Simulation summary

formula  symmetry  system  theory  remark  result  measured
GeSi$_{7}$  P3m1  -  PET-MAD-S 1.6 (machine-learned potential)  -  lowest optical-branch frequency at the BZ center (negative for an imaginary mode) 79.85 1/cm  -
Sc3AlN4  P4/mmm  -1.2% uniaxial strain along [110]  DFT-PBEsol  without LO-TO splitting  highest phonon wavenumber at q = 0 (without LO–TO splitting) 737 1/cm  -
L10 GaTi  -  -2.4% (001) biaxial strain  DFT-PBEsol  -  lowest optical-branch frequency at the BZ center (negative for an imaginary mode) 201.7 1/cm  -
WPI  -  sheet, -1.5% biaxial strain in its plane  DFT (LDA)  -  calculated VBM–CBM gap 0.00 eV  -
AsCaISr  Pmm2  +0.5% (001) biaxial strain  DFT-r2SCAN  -  unit-cell edge length a 4.910 Å; unit-cell parameter b 5.003 Å; lattice parameter c 7.288 Å; mass density 3.056 g cm⁻³; mean nearest-neighbor separation 2.949 Å; shortest Ca–neighbor distance in the first coordination shell 2.797 Å  -
Pb$_{2}$Pd$_{2}$ScTa  R3m  -  PET-OMat-S (machine-learned potential)  -  atomic volume 22.0 Å3/atom  -
ideal beta-cristobalite germanium(IV) oxide  -  -  DFT-PBE  -  atomic volume 21.3 Å3/atom  GeO2 (P42/mnm): volume = 9.21 Å³/atom (diffraction)
STe$_{4}$Zn$_{5}$  R3m  +2.4% biaxial strain parallel to (0001), zero out-of-plane strain  Stillinger-Weber (force field)  -  total energy per atom referenced to zero strain 14.06 meV/atom; ⟨σ$_{∥}$⟩ (tension positive) 3.228 GPa  -
InO$_{6}$SbSr$_{2}$  P4/mmm  -  MACE-MPA-0+D3(BJ) (machine-learned potential)  -  lowest optical-branch frequency at the BZ center (negative for an imaginary mode) 39.58 1/cm  -
Ge$_{2}$HfSi  Pm  -  PET-OMat-S (machine-learned potential)  doubtful  lowest optical-branch frequency at the BZ center (negative for an imaginary mode) 42.54 1/cm  -
beta-AlPt  -  -1.5% (001) biaxial strain  MEAM (force field)  -  lowest optical-branch frequency at the BZ center (negative for an imaginary mode) 354.7 1/cm  -
hcp indium metal  P6$_{3}$/mmc  -  DFT-r2SCAN  -  atomic volume 26.5 Å3/atom  In (I4/mmm): volume = 26.02 Å³/atom (diffraction)
CoFePt  I4mm  -  PET-OMat-S (machine-learned potential)  -  lowest optical-branch frequency at the BZ center (negative for an imaginary mode) 115.3 1/cm  -
kesterite copper zinc tin selenide  I$\bar{4}$  -2.25% (001) biaxial strain  DFT-r2SCAN  -  total energy per atom referenced to zero strain 5.826 meV/atom; ⟨σ$_{∥}$⟩ (tension positive) -1.792 GPa  -
MoW  Cmmm  -3.6% biaxial strain parallel to (001), zero out-of-plane strain  MACE-MPA-0 (machine-learned potential)  without LO-TO splitting  highest phonon wavenumber at q = 0 (without LO–TO splitting) 291 1/cm  -
silver indium tungsten oxide  P2/c  -0.8% (001) biaxial strain  DFT-r2SCAN  -  atomic volume 12.5 Å3/atom  unstrained AgInW2O8 (P2/c): volume = 12.95 Å³/atom (diffraction)
CdS$_{2}$Se$_{2}$Zn$_{3}$  P3m1  -  GLLB-SC  -  calculated direct band gap 1.590 eV  -
C$_{4}$Ge$_{3}$Si  P$\bar{4}$3m  uniaxial [001] strain of +2%  PBE0@PBE  -  calculated VBM–CBM gap 2.99 eV  -
rock-salt aluminium nitride  -  -  DFT-r2SCAN  -  calculated VBM–CBM gap 5.56 eV  AlN (phase not stated): band gap = 6.2 eV (extrapolated to 0 K, Varshni fit)
Ag$_{2}$Zr  I4/mmm  -  DFT-r2SCAN  -  DOS near E$_{F}$ (about ±0.2 eV) 0.526 states/eV per atom; average v$_{F}$ 2.376 10⁵ m/s  -
LaNaSe$_{8}$W$_{2}$  I$\bar{4}$  -  PET-OMat-S (machine-learned potential)  -  bulk modulus B$_{0}$ 30 GPa  -
As$_{2}$Cd$_{2}$Sr  P$\bar{3}$m1  uniaxial [1$\bar{1}$00] strain of +2%  DFT-PBEsol  without LO-TO splitting  highest phonon wavenumber at q = 0 (without LO–TO splitting) 167 1/cm  -
CuPt-type As$_{2}$GaIn  -  -  WC  -  atomic volume 25.5 Å3/atom  -
Mg2ZnSn2  P2/c  -  DFT-PBEsol  -  formation energy from the elements -0.01 eV/atom  -